Computed values

| compound | space group | case | expt. | theory | remark | result |
|---|---|---|---|---|---|---|
| La2GaSi2 | P4/mbm | - | - | PET-OMat-S (machine-learned potential) | without LO-TO splitting | highest phonon wavenumber at q = 0 (without LO–TO splitting) 382 cm⁻¹ |
| Nb3MoO6 | R3 | - | - | r2SCAN | doubtful: two programs disagree under PBEsol | E_form -2.24 eV atom⁻¹ |
| In5NAs3Sb | R3m | at 2 GPa | - | SevenNet-0 (machine-learned potential) | without LO-TO splitting | highest phonon wavenumber at q = 0 (without LO–TO splitting) 489 cm⁻¹ |
| Rb2SrO2 | P-3m1 | - | - | PBEsol | doubtful: the gap is so narrow that the bands may be inverted | conduction-band effective mass 0.19 m0 |
| ScHfN2 | P6_3/mmc | - | - | PBEsol | - | cell volume per atom 11.3 Å³ per atom |
| GaAs | - | (110) in-plane biaxial strain of +2% | unstrained GaAs (F-43m): electron mobility 8800 cm²/(V s) (low-field), hole mobility 400 cm²/(V s) (300 K, handbook's upper value for pure samples) | PBEsol on HSE06 bands with spin–orbit coupling | - | 300 K electron mobility averaged over x, y and z 11070 cm²/(V s); average electron mobility in the strained plane at 300 K 10890 cm²/(V s); mobility of electrons along the normal to the strained plane at T = 300 K 11420 cm²/(V s); isotropically averaged hole mobility (T = 300 K) 737.5 cm²/(V s); ⟨μ_h⟩ in the strained plane (300 K) 313.5 cm²/(V s); hole mobility μ_⊥ at 300 K (perpendicular to the strain plane) 1586 cm²/(V s) |
| Fe2CoPt2Ni | P4mm | - | - | EAM (force field) | - | second-order elastic constant C44 96.39 GPa; Poisson's ratio ν_H in the Hill approximation 0.373; longitudinal sound velocity v_l (polycrystalline) 4.269 km s⁻¹; shear sound speed (polycrystalline) 1.921 km s⁻¹; elastic Debye temperature θ_D 280.3 K |
| Zn2SnSiAs4 | I-42m | - | - | r2SCAN | doubtful | conduction-band effective mass 0.15 m0 |
| B-type Sc2O3 | - | - | density 4.163 g/cm³ (monoclinic) | HSE06 | - | lattice parameter along the a axis 13.23 Å; unit-cell edge length b 3.189 Å; c 7.982 Å; crystal density 4.151 g cm⁻³; avg. NN distance r_NN 2.068 Å; conventional unit cell angle β 100.6 degrees |
| Hf2Zr2P | P-3m1 | - | - | PBEsol | - | second-order elastic constant C33 195.8 GPa; second-order elastic constant C44 42.75 GPa; Poisson's ratio ν_H in the Hill approximation 0.362; longitudinal sound velocity v_l (polycrystalline) 4.111 km s⁻¹; shear sound speed (polycrystalline) 1.911 km s⁻¹; elastic Debye temperature θ_D 233.1 K |
| Ti3Pt | Pm-3n | +1.5% shear strain between [001] and [110] | - | PBEsol | - | lowest zone-centre optic mode frequency (negative when imaginary) 116.5 cm⁻¹ |
| BaSr4N2Se2 | C2/m | - | - | HSE06 | - | shear sound speed (polycrystalline) 2.126 km s⁻¹; elastic Debye temperature θ_D 234.8 K |
| WNb2C3 | Amm2 | - | - | mBEEF | - | DOS near E_F (about ±0.2 eV) 0.569 states/eV per atom |
| SrCa2In3Bi6 | C2/m | - | - | PET-MAD-S 1.6 (machine-learned potential) | - | E_form -0.47 eV atom⁻¹ |
| In3GaAl2Sb6 | P-4m2 | - | - | PET-OMAD-S+D3(BJ) (machine-learned potential) | - | lowest zone-centre optic mode frequency (negative when imaginary) 33.38 cm⁻¹; mean phonon thermal conductivity κ_ph at a temperature of 300 K 9.035 W/m-K; lattice thermal conductivity perpendicular to the c axis at 300 K 9.681 W/m-K; κ_L,c(300 K) 7.743 W/m-K; average κ_L at 300 K (isotopically pure) 9.091 W/m-K |
| MgZrGa2 | P4/mmm | - | - | PBEsol | - | cell volume per atom 17.5 Å³ per atom |
| InGaAlN3 | P3m1 | -2% biaxial strain in the (11-20) plane | - | PBEsol | - | lowest zone-centre optic mode frequency (negative when imaginary) 89.74 cm⁻¹; mean phonon thermal conductivity κ_ph at a temperature of 300 K 65.45 W/m-K; lattice thermal conductivity perpendicular to the c axis at 300 K 78.58 W/m-K; κ_L,c(300 K) 39.19 W/m-K; average κ_L at 300 K (isotopically pure) 67.25 W/m-K |
| In2C3N6 | R32 | - | - | HSE06 | - | hole effective mass (harmonic mean over directions) 1.468 m0; polycrystalline shear modulus in the Voigt-Reuss-Hill approximation 27.93 GPa; Young's modulus E in the Hill approximation 76.44 GPa; second-order elastic constant C11 107.2 GPa; second-order elastic constant C12 55.45 GPa; second-order elastic constant C13 86.36 GPa |
| FeN | I4/mmm | - | - | PBEsol | - | DOS near E_F (about ±0.4 eV) 1.145 states/eV per atom; highest zone-center phonon frequency of the computed cell 416.3 cm⁻¹; maximum local spin moment 1.932 μB |
| Hg3CdSe2Te2 | Pmm2 | - | - | PBEsol | - | incompressibility 46 GPa |
| In3RhGa2 | Immm | - | - | PBEsol | - | DOS near E_F (about ±0.2 eV) 0.425 states/eV per atom |
| FrRb3TeSe | I2_12_12_1 | - | - | PBEsol | - | E_form -0.99 eV atom⁻¹ |
| In5SnSb3Te | P1 | -2.4% uniaxial deformation along [010] | - | r2SCAN | - | lattice parameter along the a axis 6.622 Å; unit-cell edge length b 7.870 Å; c 8.124 Å; crystal density 5.561 g cm⁻³; avg. NN distance r_NN 2.811 Å; shortest Sb–neighbor distance in the first coordination shell 2.814 Å |
| Pt9Cd2In | P-3m1 | - | - | r2SCAN | - | DOS near E_F (about ±0.4 eV) 0.786 states/eV per atom; highest zone-center phonon frequency of the computed cell 185.4 cm⁻¹; E_mix (ref. Pt3In and Pt3Cd, both Pm-3m) 3.606 meV per atom |
| SrCa2NAs | P4/mmm | - | - | r2SCAN | - | lowest zone-centre optic mode frequency (negative when imaginary) 27.35 cm⁻¹ |
| Ca2CuO3 | Immm | +1.5% uniaxial deformation along [001] | - | LDA | - | DOS near E_F (about ±0.2 eV) 0.124 states/eV per atom |
| Mg3ZnO4 | P4/mmm | - | - | AM05 | - | cell volume per atom 9.6 Å³ per atom |
| HfCo5 | Cmmm | - | - | PBEsol | without LO-TO splitting | highest phonon wavenumber at q = 0 (without LO–TO splitting) 291 cm⁻¹ |
| Fe4Ir | I4/m | +3% uniaxial strain along [110], other dimensions held | - | PBEsol | - | lowest zone-centre optic mode frequency (negative when imaginary) 158.1 cm⁻¹ |
| TaAu3 | P4/nmm | - | - | MACE-MPA-0 (machine-learned potential) | - | cell volume per atom 18.1 Å³ per atom |
| MgZrN2 | R-3m | - | - | HSE06 | - | theoretical E_gap 2.08 eV |
| V8Pd | I4/mmm | pressure: 3 GPa | - | PBEsol+DMFT | - | theoretical E_gap 0.00 eV |